Calculations on 1T-TiTe₂ in P-3m1 (geometry from r2SCAN plus rVV10 nonlocal correlation) with mBJ yield a computed bandgap energy of 0.00 eV. Measurements on it find a band gap of 0 eV (metallic, no gap). Calculations on chalcopyrite CdSnP₂ with rev-vdW-DF2 yield a computed bandgap energy of 0.22 eV. Experimentally, it has a band gap of 1.17 eV (chalcopyrite, 298 K, direct). Calculations on hexagonal BaMnO₃ in P6₃mc with vdW-DF-cx yield a formation enthalpy of -2.49 eV/atom. With r2SCAN, we obtain for diopside (CaMgSi₂O₆) (geometry from r2SCAN plus rVV10 nonlocal correlation) (remark: of the electrons alone, at long wavelengths) a RI of 1.69 and a birefringence of 0.0372. When CaMgSi2O6 (C2/c) is measured, the refractive index is 1.65 (diopside, at 589 nm, single value listed) and the size of the birefringence is 0.031 (diopside, at 589 nm). Calculations on barringerite (Fe₂P) with r²SCAN+D3 yield a net magnetization of 1.04 Bohr magnetons per atom. As measured, it has a saturation moment per atom of 0.98 μB (hexagonal). Calculations on cotunnite-type PbBr2 in Pnma (on the r2SCAN+rVV10 structure) with QSGW yield a computed bandgap energy of 5.52 eV. In the lab, it shows an optical gap of 3.97 eV (8 K, polarized reflectance). Calculations on orthorhombic RbSb in P2₁2₁2₁ with HSE06+D3 yield a formation enthalpy of -0.49 eV/atom. Measurements on it find a formation enthalpy of -100 kJ/mol (298.15 K, National Bureau of Standards selected value). With r²SCAN+D3, we obtain for orthorhombic Cs₂CdGe₃S₈ in P2₁2₁2₁ a formation enthalpy of -0.84 eV/atom.